First-principles data

## monoclinic AgCd$_2$GaSe$_2$S$_2$ (Cm, no. 8)
hybrid DFT (HSE06) results
calculated electronic band gap: 0.98 eV

## CuBS2 (Pca21)
hybrid DFT (HSE06) results
calculated electronic band gap: 3.10 eV
experiment: CuBS2 (I-42d): band gap = 3.61 eV (powder, UV-Vis diffuse reflectance)